Simulation summary

DFT-PBEsol gives wurtzite gallium arsenide (P6$_3$mc) a density of 5.293 g/cm³, a mean distance to the nearest neighbour of 2.449 Å, a lattice constant a of 3.991 Å, a lattice constant c of 6.579 Å and a mean distance from the As site to its 4 nearest neighbours of 2.452 Å. As measured, it has a = 3.989, c = 6.564 Å (powder). As measured, GaAs (F-43m) has a density of 5.32 g/cm³ (semi-insulating).

rev-vdW-DF2 gives trigonal ordered W$_{0.5}$Mo$_{0.5}$Te$_2$ (P-3m1) (+2% biaxial strain in the (0001) plane, other dimensions held) a mean electron effective mass of 0.78 electron masses.

DFT-r2SCAN gives rhombohedral MgSnSb$_2$ (R3m) (remark: doubtful) a formation energy of -0.2 eV per atom.

Stillinger-Weber (force field) predicts that Hg3Zn3S5Se (P3m1) has a volume of 23 Å³ per atom.

HSE06@PBE gives monoclinic InGa$_2$AlO$_6$ (Cm) (+0.8% biaxial strain in the (001) plane) a calculated smallest direct gap of 4.032 eV.

DFT-r2SCAN gives calomel (mercurous chloride) (-1% biaxial strain in the (100) plane) (remark: doubtful) a hole mass (harmonic mean over directions) of 1.151 m_e.

DFT-PBEsol predicts that monoclinic BiSb (bismuth antimonide) (P2/c) (+1% biaxial strain in the (001) plane, other dimensions held) has a calculated band gap of 0.0 eV.

DFT-PBE gives CaZn3Te4 (Amm2) (remark: doubtful) a hole mass (harmonic mean over directions) of 0.674 m_e.